DFT results

compound & symmetry & system & theory & remark & result & experiment \\
\hline
Ru$_{2}$SrO$_{6}$ & No. 162 & -4.5% biaxial strain in the (0001) plane & r2SCAN & without LO-TO splitting & ω$_{max}$(Γ) 647 1/cm & unstrained Ru2SrO6 (layered hexagonal, Ru honeycomb, P-31m): highest zone-centre phonon = 632.5 cm⁻¹ (powder, 300 K, polarized Raman) \\
ZnSiN2 & I-42d & -1% biaxial strain in the (110) plane & r2SCAN & - & computed smallest direct gap 3.921 eV & - \\